Simulation summary

compound	space group	theory	result	measured
MnF₂	No. 205	PBE	density 4.18 g/cm³; cohesive energy 4.38 eV/atom	MnF2 (P42/mnm): density = 3.98 g/cm³ (given as specific gravity), cohesive energy = 4.44 eV per atom (heats of formation)
TiTe₂	No. 166	r²SCAN+D4	formation energy -0.82 eV/atom	TiTe2 (P-3m1): formation enthalpy = -50.9 kcal/mol
Na3BiSnO5	C2/m	DD-r²SCANH with spin-orbit coupling	excess of the least direct gap over the band gap by DD-r2SCANH 0.20 eV	-
NaLiSc₂O₄	No. 51	r2SCAN	formation energy -3.13 eV/atom	-
VMnOsGe	No. 216	r2SCAN	volume 13.7 Å³/atom	-
Ti₂Sn	No. 194	PBE	formation energy -0.33 eV/atom	-
Ca₄Mn₃O₇	No. 146	r²SCAN+U	computed least direct gap 3.32 eV	-
CaMo₂O₄	No. 119	r2SCAN	volume 11.7 Å³/atom	-
K₂ZnSiTe₄	No. 121	r2SCAN	magnetic moment 0.00 μB/atom	-
Cr₂O₃	No. 182	r²SCAN+U	volume 9.6 Å³/atom	Cr2O3 (R-3c): volume = 9.65 Å³/atom (diffraction)
Li₂TiSiO₅	No. 129	G0W0 with the Bethe-Salpeter equation (from r²SCAN)	energy of the lowest direct exciton by G0W0 and the Bethe-Salpeter equation 5.12 eV; computed binding energy of the exciton that the optical gap counts 1.65 eV	-
Ba₂CuHgO₄	No. 123	r2SCAN	volume 18.2 Å³/atom	-
perovskite RbPdF₃	-	r2SCAN	density 5.20 g/cm³; energy above competing phases -38 meV/atom; cohesive energy 3.64 eV/atom	density = 5.2 g/cm³ (cubic perovskite, single crystal, X-ray)
NaF₂	No. 2	r²SCAN+rVV10	magnetic moment 0.00 μB/atom	-
NaNbF₆	No. 225	HSE06	volume 18.6 Å³/atom	-
SrCoF₆	No. 148	r2SCAN	formation energy -2.80 eV/atom	-